Formula; Symmetry; Case; Method; Bulk modulus [GPa]; experiment
hexagonal GdMgPt; P6̄2m, hexagonal; -; DFT (PBE); 80; -
cubic Lu₃ZrRh₄; Im3̄m, cubic; -; DFT (PBE); 133; -
hexagonal LuAuBi; P6₃/mmc, hexagonal; -; r2SCAN meta-GGA; 72; -
orthorhombic YbLuGa₄; Imm2, orthorhombic; -; r2SCAN meta-GGA; 74; -
orthorhombic Li₂SiTeO₆; C222₁, orthorhombic; -; r2SCAN+rVV10; 112; -
BaH3BO4; P63; -; r2SCAN+rVV10; 59; -
hexagonal Lu₂PbC; P6₃/mmc, hexagonal; -; r2SCAN meta-GGA; 88; -
DyAl(BO3)2; C2; -; r2SCAN+rVV10; 103; -
YbAuSi; P63/mmc; -; r2SCAN meta-GGA; 83; -
CaAl2Si2-type BaMg₂As₂; -; -; r2SCAN+rVV10; 51; -
orthorhombic ZrVW; Imma, orthorhombic; -; DFT (PBE); 179; -
Mo2B4C; P63/mmc; -; r2SCAN meta-GGA; 314; -
tetragonal YCu₂Si₂; I4/mmm, tetragonal; -; DFT (PBE); 117; -
B2 CsCl; -; -; r2SCAN meta-GGA; 18; bulk modulus = 18.09 GPa (CsCl type, single crystal, 298 K, adiabatic, ultrasonic pulse)
tetragonal Li₄ReO₅; I4/m, tetragonal; -; r2SCAN meta-GGA; 88; -
Bi2O3; Fd-3m; -; r2SCAN+rVV10; 41; Bi2O3 (alpha, monoclinic, P21/c): bulk modulus = 85.4 GPa (powder, 300 K, high-pressure synchrotron XRD)
orthorhombic Ti₃Co₂PdSb₃; Imm2, orthorhombic; -; r2SCAN meta-GGA; 145; -
Si3B18As8Se; P321; -; r2SCAN+rVV10; 62; -
tetragonal ScNi₂As₂; I4/mmm, tetragonal; -; r2SCAN meta-GGA; 129; -
UGeSe; P4/nmm; -; r2SCAN meta-GGA; 81; -
cubic Nd₄As₃H₃; I4̄3d, cubic; -; r2SCAN+rVV10; 75; -
YMgPd2; Fm-3m; -; r2SCAN meta-GGA; 96; -
tetragonal CrV₂O₃; P4/mmm, tetragonal; spin polarization neglected; DFT (PBE); 264; -
orthorhombic MoN; Pnma, orthorhombic; -; r2SCAN meta-GGA; 349; MoN (P63mc): bulk modulus = 345 GPa (powder, synchrotron X-ray diffraction in a diamond anvil cell)
RePt8Pb; P4/m; -; DFT (PBE); 215; -
CrAsO4; Cmmm; -; r2SCAN+U; 241; -
tetragonal LiYF₄; -; -; r2SCAN meta-GGA; 87; bulk modulus = 81 GPa
triclinic KCrVO₆; P1̄, triclinic; -; r2SCAN+rVV10; 33; -
cubic Li₂AgSb; F4̄3m, cubic; -; r2SCAN+rVV10; 53; -
hexagonal V₂PtC; P6₃/mmc, hexagonal; -; r2SCAN meta-GGA; 259; -
VRuPt; Cmmm; -; r2SCAN meta-GGA; 261; -
Nb4ReOs3; Im-3m; -; DFT (PBE); 268; -